First-principles data

Task: estimate the GGA-PBE result for CaAl2Ge2 [P-3m1, #164] (uniaxial strain ε = -0.8% along [0001]).
Answer: ⟨ε_⊥⟩ 0.139 %

Q: What does r²SCAN give for SrBaHf2O6 [P4/mmm] (remark: doubtful)?
A: The harmonic average of the effective mass of holes over crystal directions is 1.300 m0.

Task: estimate the SevenNet-0 (machine-learned potential) result for Zn2InAl3O8 [Cm, #8] ((010) biaxial strain, ε = -3%).
Answer: total energy per atom referenced to zero strain 16.09 meV per atom and direction-averaged in-plane stress σ_ip (positive for tension) -7.839 GPa

Task: estimate the r²SCAN result for V3Fe3Co2 [P-4m2, #115] ((001) biaxial strain, ε = +1%) (remark: doubtful).
Answer: mean density of states in a window of roughly ±0.2 eV centred on E_F 0.369 states/eV per atom, spin polarization near the Fermi level 36.06 % and largest local spin magnetic moment μ_spin 2.785 μ_B

Q: What does DFT-LDA give for Ta2O5 [Cmmm, #65]?
A: The average volume per atom is 13.4 Å3/atom.
In the lab, Ta2O5 (Pmmm) shows a volume of 12.73 Å³/atom (diffraction).

Task: estimate the WC result for AlB2-type TiB2 [P6/mmm, #191].
Answer: enthalpy of formation -1.10 eV/atom
When TiB2 (P6/mmm) is measured, the formation enthalpy is -323.8 kJ/mol (298 K).

Q: What does GGA-PBEsol give for Ta3Ir2Co6Al [Cm, #8] (at a pressure of 3 GPa)?
A: The average volume per atom is 12.8 Å3/atom.

Task: estimate the GGA-PBE result for ordered Zr0.25Hf0.75Si [Pmm2, #25] (at a pressure of 9 GPa).
Answer: longest Si–neighbour distance in the first coordination sphere 2.973 angstrom and volume change -7.412 %

Q: What does LAK give for ZrTi3Si2Ge2 [Pm, #6]?
A: The mean density of states in a window of roughly ±0.2 eV centred on E_F is 0.270 states/eV per atom.

Q: What does HSE06@PBE give for Zr2N2ClBr [Pmm2] (+1.6% biaxial strain in the (001) plane)?
A: The calculated smallest direct gap is 2.965 eV.

Task: estimate the PET-OMat-S (machine-learned potential) result for a freestanding sheet of ordered Hf0.5Ti0.5S2.
Answer: mean in-plane stiffness (2D Young's modulus) 75.27 N/m

Q: What does PBE+D4 give for LaIn2N3 [P-3m1] (P-3m1 order with 17% unlike pairs) (remark: doubtful: it includes the strain energy of another functional's geometry)?
A: The total energy with respect to the P-3m1 configuration with 33% unlike-atom pairs is 31.15 meV per atom.